AlCrO3 (R-3)
functional: r2SCAN meta-GGA
computed energy band gap: 3.4 eV

CaPtIn2 (Cmcm)
functional: r2SCAN meta-GGA
computed energy band gap: 0.0 eV
lab value: band gap 0 eV (metallic, no gap)

tetragonal Al8BeZn15Cu8S32 (I-4)
functional: B3LYP
computed energy band gap: 3.2 eV

K2Ge2Si2O7 (P-3m1)
functional: HSE06 hybrid DFT
computed energy band gap: 4.5 eV

BiAsO4 (P21/c)
functional: HSE06 hybrid DFT
computed energy band gap: 4.8 eV

RbLiPbF6 (P-31c)
functional: HSE06 hybrid DFT
computed energy band gap: 5.7 eV

tetragonal Hg2CuBS4 (I-42m)
functional: HSE06 hybrid DFT
computed energy band gap: 1.4 eV

Ag2CdSiTe2S2 (C2)
functional: r²SCAN+rVV10
computed energy band gap: 1.1 eV

tetragonal ZnCd4S5 (I-4)
functional: G0W0 with spin-orbit coupling
computed energy band gap: 2.5 eV

minium (lead tetroxide)
functional: QSGW
computed energy band gap: 3.2 eV
lab value: band gap 2.1 eV (powder, optical)

tetragonal AuTa8 (I4/mmm)
functional: r2SCAN meta-GGA
computed energy band gap: 0.0 eV

SnNb2O6 (C2/c)
functional: HSE06 hybrid DFT
computed energy band gap: 2.5 eV
lab value: band gap 2.4 eV

Si2Se (Pmmn)
functional: optB86b-vdW
computed energy band gap: 0.0 eV

cubic Zn4SeS3 (P-43m)
functional: HSE06 hybrid DFT
computed energy band gap: 3.1 eV

Mg2MnWO6 (R3)
functional: PBE0
computed energy band gap: 4.1 eV

tetragonal Fe2Sr2OSe2F2 (I4/mmm)
functional: HSE06 hybrid DFT
computed energy band gap: 3.0 eV